Bi2Te2S (R-3m), +1.6% biaxial strain in the (0001) plane; PBE+D3(BJ); volume 30.8 Å³ per atom; vs observed: unstrained Bi2Te2S (R-3m): volume 32.48 Å³/atom (diffraction)
HgCdSTe (Pmm2); PET-MAD-S 1.6 (machine-learned potential); formation energy -0.46 eV per atom